Computed values

Calculations on a scandium-for-zirconium substitution (site 1 of 2) in zirconium tantalum niobium nitride (Zr2TaNbN4) in Pmm2 (25% Sc) with r2SCAN meta-GGA yield an electronic density of states near the Fermi level (within about 0.4 eV) of 0.325 states/eV per atom.

Calculations on an antimony-for-selenium substitution (site 2 of 4) in aluminum selenide in R3 (1 in 24) with TPSS yield a total magnetic moment per cell of 1 μB and a largest on-site spin moment of 0.073 μB.

Calculations on a Cd2SSe(11-20) slab in P3m1 (6.4 Å film) with GGA-PBE yield an E_vac − E_CBM of 4.11 eV.

With GGA-PBE, we obtain for a neutral As interstitial in InAlPAs in R3m (28-atom cell, from the pure elements) (remark: doubtful: it includes the strain energy of another functional's geometry) a defect formation energy of 3.18 eV.

With r2SCAN meta-GGA, we obtain for lead tin oxide (PbSnO2) in P4/nmm (under +1.6% of biaxial strain in the (001) plane) a computed largest Eg near the Fermi energy of 1.103 eV and a computed HOMO-LUMO gap of 1.103 eV.

With GGA-PBE, we obtain for GaAlO3 in R-3 a computed lowest direct band-gap energy E_dir of 4.206 eV. Experiment gives GaAlO3 (alloy, R-3c) a band gap of 6.45 eV (film, XPS energy-loss onset).

Calculations on iron chromium silicide (FeCrSi2) in P21 with GGA-PBEsol yield an electronic density of states near the Fermi level (within about 0.2 eV) of 0.919 states/eV per atom, a spin polarization around the Fermi energy of 4.62 % and a largest on-site spin moment of 0.403 μB.

Calculations on a C38-type manganese aluminum germanide(100) slab (5.8 Å film) with optB86b-vdW yield a magnetic moment per atom of 0.72 μ_B/atom.

Calculations on a (010)-oriented surface of tantalum vanadium oxide (TaVO5) in P21/m (5.6 Å film) with DFT-LDA yield a computed lowest direct band-gap energy E_dir of 2.191 eV.

With r2SCAN meta-GGA, we obtain for a sheet of GeCr2SiTe6 in R3 (1 layer) a magnetic moment per atom of 0.60 μ_B/atom.

With HSEsol, we obtain for an Al2PAs(11-20) slab in P3m1 (7.9 Å film) an E_vac − E_CBM of 3.69 eV.

With r²SCAN+rVV10+SOC, we obtain for an antimony-for-tin substitution (site 2 of 2) in SnGeSi3 in R3m (1 in 6) (remark: doubtful) an electronic density of states near the Fermi level (within about 0.4 eV) of 0.143 states/eV per atom.

With PBE+D3(BJ), we obtain for a neutral bromine interstitial in Bi2BrI5 in Cm (24-atom cell, from the pure elements) (remark: doubtful) a defect formation energy of 0.38 eV.

With PBE+D3(BJ), we obtain for Sr4H3F5 in P-43m a computed bandgap of 4.81 eV.

With RPBE, we obtain for a rocksalt sodium fluoride(110) slab in Fm-3m (11.3 Å film) an E_vac − E_CBM of 0.96 eV.

Calculations on PdSeO3 in P21/m with rev-vdW-DF2 yield a volume of 15.1 Å³ per atom. Measurements on PdSeO3 (P21/m) find a volume of 15.14 Å³/atom (193 K, diffraction).

Calculations on an oxygen-for-nitrogen substitution (site 3 of 4) in zirconium niobium nitride (Zr3NbN4) in I4/mmm (6.25% O) with SCAN yield an electronic density of states near the Fermi level (within about 0.4 eV) of 0.375 states/eV per atom.

With AM05, we obtain for a (11-20)-oriented surface of Ni-Pt compound NiPt in P-6m2 (9.4 Å film) (remark: doubtful: it includes the strain energy of another functional's geometry) a surface energy of 2.53 J/m^2.

Calculations on a sheet of BiSbTe3 in R3m (2 layers) with HSE06 hybrid DFT (remark: doubtful) yield an E_vac − E_CBM of 4.40 eV.

Calculations on a sheet of SnGeBi4Te8 in C2/m (1 layer) with HSE06@PBE yield a computed lowest direct band-gap energy E_dir of 1.366 eV.

Calculations on an antimony-for-phosphorus substitution (next to 2 Al and 2 In) in indium gallium aluminum phosphide (InGaAlP3) in Imm2 (1 in 15) with HSE06@PBE yield a computed largest Eg near the Fermi energy of 2.078 eV and a computed HOMO-LUMO gap of 2.078 eV.

Calculations on Hg substituting for Si in Heusler Co2MnSi in Fm-3m (1 in 8) with GGA-PBEsol yield an a-axis lattice constant of 5.599 angstrom, a mean distance between the dopant and its 8 nearest neighbours of 2.554 angstrom and a relative change in volume per atom of 2.113 %.

With LAK, we obtain for the Ti-Pt-Ni-Al compound TiPtNiAl3 in Amm2 an electronic density of states near the Fermi level (within about 0.4 eV) of 0.484 states/eV per atom.

With GGA-PBEsol, we obtain for monoclinic zirconia an E_form of -3.57 eV atom⁻¹. When ZrO2 (P21/c) is measured, the formation enthalpy is -261.5 kcal/mol (monoclinic, 298 K).